Computed values

Formula  Space group  System  Theory  Remark  Result  expt.
InGa2Te2Se  Cm, monoclinic  -3% biaxial strain in the (001) plane  r2SCAN+D3(BJ)  -  unit cell dimension a 16.93 Å; lattice parameter b 3.948 Å; unit-cell edge length c 11.64 Å; calculated density 5.388 g/cc; mean nearest-neighbour distance 2.553 Å; d_min(Se–first shell) 2.463 Å  -
HfSb2 (hafnium diantimonide)  P4/nmm, tetragonal  -  hybrid DFT (HSE06)  without LO-TO splitting  maximum zone-center phonon frequency (no LO-TO splitting) 200 cm⁻¹  -
ordered CsLaS0.5Se1.5  P3m1, trigonal  -0.75% biaxial strain in the (0001) plane  WC  -  V/N 33.7 Å3/atom  -
BeZn3Se2Te2  Pmm2, orthorhombic  at 1.5 GPa  DFT (LDA)  -  theoretical minimum direct band gap 1.305 eV  -
ordered Cs0.5K1.5AuBi  Pm, monoclinic  -  hybrid DFT (HSE06)  -  theoretical electronic band gap 1.13 eV  -
KBiS2  P-3m1  -  DFT (r2SCAN)  -  median of the optical transition energies 4.271 eV  -
CsK2Br3  P-3m1, trigonal  -  PET-MAD-S 1.6+D3(BJ) (machine-learned potential)  -  V/N 38.8 Å3/atom  -
HfTe  P-6m2, hexagonal  -  PET-OMat-S (machine-learned potential)  -  V/N 23.6 Å3/atom  -
Al5As4Sb  I-4  +0.8% uniaxial strain along [001]  DFT (r2SCAN)  -  theoretical electronic band gap 1.66 eV  -
BaMgIn2Ge  Imm2, orthorhombic  -  PET-OMat-S (machine-learned potential)  -  Voigt–Reuss–Hill shear modulus 13.56 GPa; VRH Young's modulus 36.01 GPa; VRH Poisson's ratio 0.328; longitudinal sound velocity vl (polycrystalline) 3.124 km/s; S-wave velocity of the polycrystalline material 1.581 km/s; θD^el 172.9 K  -
ordered MgSe0.125S0.125Te0.75  Pm, monoclinic  +2% uniaxial strain along [010], other dimensions held  DFT (r2SCAN)  -  lowest ω_opt(Γ) (< 0 if imaginary) 45.65 cm⁻¹  -
HfInSn  Cmcm, orthorhombic  -  DFT (r2SCAN)  without LO-TO splitting  maximum zone-center phonon frequency (no LO-TO splitting) 180 cm⁻¹  -
Ta6Cd3Ag  Amm2, orthorhombic  -  DFT (PBEsol)  -  V/N 18.3 Å3/atom  -
NbNi  P4/nmm, tetragonal  -  MS-B86bl  -  theoretical electronic band gap 0.00 eV  -
HgAlSbTe  R3m, rhombohedral  -  evGW0@r2SCAN  -  theoretical electronic band gap 1.02 eV  -
Sr2CuInO3Se  P4/nmm, tetragonal  on the lattice of Sr2CuInO3S  HISS+SOC  -  theoretical minimum direct band gap 2.528 eV  unstrained Sr2CuInO3Se (P4/nmm): band gap 1.88 eV (powder, diffuse reflectance)
ordered CdBeS1.5Se0.5  Amm2, orthorhombic  -  DFT (LDA)  -  electron effective mass m* 0.20 m_e  -
Ta3W5  Im-3m  -  DFT (PBEsol)  without LO-TO splitting  maximum zone-center phonon frequency (no LO-TO splitting) 214 cm⁻¹  -
MgCdZn4Te6  P3m1, trigonal  -  r2SCAN+D3(BJ)  -  heat of formation -0.59 eV/atom  -
Ti5TaAl2C4  P-3m1, trigonal  -  DFT (r2SCAN)  -  ab-plane electron-phonon resistivity at 300 K 23.90 μΩ cm; ρc (phonon-limited, 300 K) 58.29 μΩ cm; electron-phonon coupling constant λ 0.267; electronic mean free path at T = 300 K 7.845 nm  -
Sn2Si2CGe3  Amm2, orthorhombic  at 2 GPa  DFT (r2SCAN)  -  electronic density of states near the Fermi level (within about 0.2 eV) 0.107 states/eV per atom  -
Ba2TiTaO6  Fm-3m, cubic  -  DFT (LDA)  -  V/N 12.8 Å3/atom  -
Sr2Ca2SiGeO8  C2  -  r2SCAN+D3(BJ)  -  heat of formation -3.06 eV/atom  -
Mg2ZnS2Se  Cmc21  -  DFT (r2SCAN)  -  electron effective mass m* 0.23 m_e  -
CaZn2GaSi  I4mm, tetragonal  -  TM  -  V/N 17.7 Å3/atom  -
ordered Mg0.25Cd0.75Se0.5Te0.5  Amm2, orthorhombic  -  PET-MAD-S 1.6 (machine-learned potential)  without LO-TO splitting  maximum zone-center phonon frequency (no LO-TO splitting) 264 cm⁻¹  -
ordered ZnS0.2Te0.8  R3m, rhombohedral  +2.25% shear strain between [11-20] and [0001]  PET-MAD-S 1.6 (machine-learned potential)  -  strain energy 0.983 meV/atom; stress in shear 0.523 GPa  -
Cu3NiAl8  Pm-3m, cubic  -  hybrid DFT (HSE06)  -  heat of formation -0.26 eV/atom  -
AlB2N2P  I-4m2  -3% uniaxial strain along [110]  DFT (PBEsol)  without LO-TO splitting  maximum zone-center phonon frequency (no LO-TO splitting) 949 cm⁻¹  -
Fr2GeCl4  I4/mmm, tetragonal  -  HISS  -  theoretical electronic band gap 2.61 eV  -
In4LaY  F-43m  -  hybrid DFT (HSE06)  without LO-TO splitting  maximum zone-center phonon frequency (no LO-TO splitting) 202 cm⁻¹  -
Cs2AgTaSe4  Fddd, orthorhombic  +1% uniaxial strain along [010]  DFT (PBEsol)  -  strain energy 0.167 meV/atom; σ_uniaxial (tensile > 0) 0.157 GPa  -